Calculated properties

When Tm2Te [P63/mmc] is calculated with PBEsol (remark: 4f moments left out; the magnetic order is undecided), the largest atomic moment is 0.18 μB, the magnetisation is 0.13 T, the size of the spin polarisation at Fermi level is 21 % and the lead of parallel spins over the best other order is 2 meV per magnetic atom. We ran r²SCAN+rVV10 on titanium nickel arsenide (Ti2Ni3As4) [P-3m1] (remark: the magnetic order is undecided) and found that its largest atomic moment is 0.11 μB, its magnetisation is 0.01 T, its size of the spin polarisation at Fermi level is 10 % and its lead of parallel spins over the best other order is 0.0 meV per magnetic atom. When AlCrGeSe5 [P-1] is calculated with r²SCAN+rVV10 (remark: the magnetic order is undecided), the largest atomic moment is 2.95 μB. When barium nickel palladium oxide (Ba2NiPdO5) [P1] is calculated with r²SCAN+U, the largest atomic moment is 0.85 μB, the magnetisation is 0.00 T and the lead of parallel spins over the best other order is -6 meV per magnetic atom. We ran r²SCAN+U on Cu2Co3O4 [Pc] and found that its largest atomic moment is 2.45 μB, its magnetisation is 0.00 T and its lead of parallel spins over the best other order is -61 meV per magnetic atom. We ran r²SCAN on Ag3CdFe3F14 [R-3m] (remark: the magnetic order is undecided) and found that its largest atomic moment is 3.99 μB, its magnetisation is 0.19 T and its lead of parallel spins over the best other order is -75 meV per magnetic atom. When barium manganese arsenide [I4/mmm] is calculated with r²SCAN, the largest atomic moment is 3.94 μB, the magnetisation is 0.00 T and the lead of parallel spins over the best other order is -441 meV per magnetic atom. In experiments on it, the ordered moment is 3.9 μB (ThCr2Si2 type, for Mn). When erbium nickel scandium oxide (ErNi2ScO5) [Cmcm] is calculated with r²SCAN+U (remark: 4f moments left out), the largest atomic moment is 1.68 μB, the magnetisation is 0.00 T and the lead of parallel spins over the best other order is -3 meV per magnetic atom. We ran r²SCAN on LiV2MoRh4Sb4 [P-42m] and found that its largest atomic moment is 1.31 μB, its magnetisation is 0.00 T, its size of the spin polarisation at Fermi level is 0.00 % and its lead of parallel spins over the best other order is -40 meV per magnetic atom. When bismuth iridium oxide (BiIr2O7) [Pca2_1] is calculated with r²SCAN+rVV10 (remark: the magnetic order is undecided), the largest atomic moment is 0.19 μB, the magnetisation is 0.00 T, the size of the spin polarisation at Fermi level is 0.00 % and the lead of parallel spins over the best other order is -2 meV per magnetic atom. When SrLa2MnO6 [P21/c] is calculated with r²SCAN+U (remark: the magnetic order is undecided), the largest atomic moment is 2.59 μB and the magnetisation is 0.26 T. When FeIn2Se3S [P2_1/m] is calculated with r²SCAN+rVV10, the largest atomic moment is 3.23 μB, the magnetisation is 0.00 T and the lead of parallel spins over the best other order is -81.6 meV per magnetic atom. When iron mononitride [F-43m] is calculated with r²SCAN, the largest atomic moment is 3.18 μB, the magnetisation is 0.00 T and the lead of parallel spins over the best other order is -261.2 meV per magnetic atom. We ran r²SCAN on cobalt palladium germanide (CoPd5Ge3) [R3m] and found that its largest atomic moment is 1.45 μB, its magnetisation is 0.12 T, its size of the spin polarisation at Fermi level is 26 % and its lead of parallel spins over the best other order is 8 meV per magnetic atom. When intermetallic TiMn2Pd2 [Immm] is calculated with r²SCAN, the largest atomic moment is 3.91 μB, the magnetisation is 0.00 T, the size of the spin polarisation at Fermi level is 0.00 % and the lead of parallel spins over the best other order is -243 meV per magnetic atom. When Lu3Fe6Ge2SiC3 [Cmcm] is calculated with r²SCAN, the largest atomic moment is 1.85 μB, the magnetisation is 0.00 T, the size of the spin polarisation at Fermi level is 0.00 % and the lead of parallel spins over the best other order is -143 meV per magnetic atom.